Computed values

Formula & Space group & Case & Method & Remark & Result & experiment \\
\hline
Ba$_2$InO$_3$Cl & P4/nmm, No. 129 & - & DFT (r2SCAN) & - & rms displacement at 298 K (Ba, c) 0.087 Å; rms displacement at 298 K (Ba, perpendicular to c) 0.095 Å; rms displacement at 298 K (In, c) 0.081 Å; rms displacement at 298 K (In, perpendicular to c) 0.068 Å; rms displacement at 298 K (O, c) 0.113 Å; rms displacement at 298 K (O, perpendicular to c) 0.117 Å & - \\
Ba3AgBiO6 & R-3c & - & DFT (r2SCAN) & - & rms displacement at 298 K (O, c) 0.107 Å; rms displacement at 298 K (O, perpendicular to c) 0.109 Å & - \\
Y$_2$FeSbO$_7$ & Imma, No. 74 & - & r2SCAN+U & - & nearest neighbours (Sb–O) 1.96 Å; nearest neighbours (Fe–O) 2.01 Å; nearest neighbours (Y–O) 2.19 Å & - \\
AgBiO$_2$ (silver bismuth oxide) & P2$_1$/m, No. 11 & electrons as charge carriers & HSE06+SOC & - & Seebeck coefficient at 900 K (doping 1e+18 per cm³) -553 μV/K; Seebeck coefficient at 900 K (doping 1e+19 per cm³) -356 μV/K; Seebeck coefficient at 900 K (doping 1e+20 per cm³) -175 μV/K; Seebeck coefficient at 900 K (doping 1e+21 per cm³) -85 μV/K & - \\
CuAlTe$_2$ (copper aluminum telluride) & Pm, No. 6 & - & r2SCAN+rVV10 and r2SCAN & signs depend on the cell's orientation & piezoelectric stress coefficient (e11) -0.11 C/m²; piezoelectric stress coefficient (e12) -0.12 C/m²; piezoelectric stress coefficient (e13) 0.02 C/m²; piezoelectric stress coefficient (e15) 0.11 C/m²; piezoelectric stress coefficient (e24) -0.22 C/m²; piezoelectric stress coefficient (e26) -0.07 C/m² & - \\
K2B2S7 & C2/c & - & DFT (r2SCAN) & - & volume 23.0 Å³/atom & volume 22.50 Å³/atom (diffraction) \\
Cu2(OH)3Cl & P21/m & - & r2SCAN+rVV10 & - & rms displacement at 298 K (Cu, a) 0.091 Å; rms displacement at 298 K (Cu, b) 0.082 Å; rms displacement at 298 K (Cu, c) 0.122 Å; rms displacement at 298 K (O, a) 0.100 Å; rms displacement at 298 K (O, b) 0.091 Å; rms displacement at 298 K (O, c) 0.111 Å & - \\
intermetallic SrMg$_5$Bi$_4$ & P$\bar{3}$m1, No. 164 & at 300 K & r2SCAN+rVV10 & - & frequency below which heat is carried (50%) 38 cm-1; frequency below which heat is carried (90%) 79 cm-1 & - \\
Hf2(CN2)N2 & P-3m1 & - & DFT (r2SCAN) & - & thermal expansion at 300 K (a) 6.7 ppm/K; thermal expansion at 300 K (b) 6.7 ppm/K; thermal expansion at 300 K (c) 8.0 ppm/K & - \\
AuF$_2$ (gold fluoride) & Immm, No. 71 & at 300 K & r2SCAN+rVV10 & - & lattice thermal conductivity within one 100 nm grain (a) 16 W/(m K); lattice thermal conductivity within one 100 nm grain (b) 1.2 W/(m K); lattice thermal conductivity within one 100 nm grain (c) 1.6 W/(m K) & - \\
Ti$_3$Ni$_4$Sb$_4$ (titanium nickel antimonide) & I$\bar{4}$2m, No. 121 & - & DFT (r2SCAN) & - & rms displacement at 298 K (Ti, c) 0.067 Å; rms displacement at 298 K (Ti, perpendicular to c) 0.066 Å; rms displacement at 298 K (Ni, c) 0.070 Å; rms displacement at 298 K (Ni, perpendicular to c) 0.069 Å; rms displacement at 298 K (Sb, c) 0.068 Å; rms displacement at 298 K (Sb, perpendicular to c) 0.068 Å & - \\
intermetallic Ca$_2$Bi & I4/mmm, No. 139 & electrons as charge carriers & r2SCAN+SOC & The undoped crystal's own electrons and holes change the coefficient by 10 μV/K or more up to 10¹⁹ per cm³ at 300 K, up to 10²⁰ at 600 K and up to 10²⁰ at 900 K, and the second set's often at heavier doping and lower temperature too. Those values hang on the gap, and on giving electrons and holes the same relaxation time. r2SCAN usually makes a gap too narrow. HSE06 gives these bands a gap of 0.44 eV & highest power factor over relaxation time (with a coefficient of at least 100 microvolt per K, 900 K) 17 ×10¹⁰ W/(m K² s) & - \\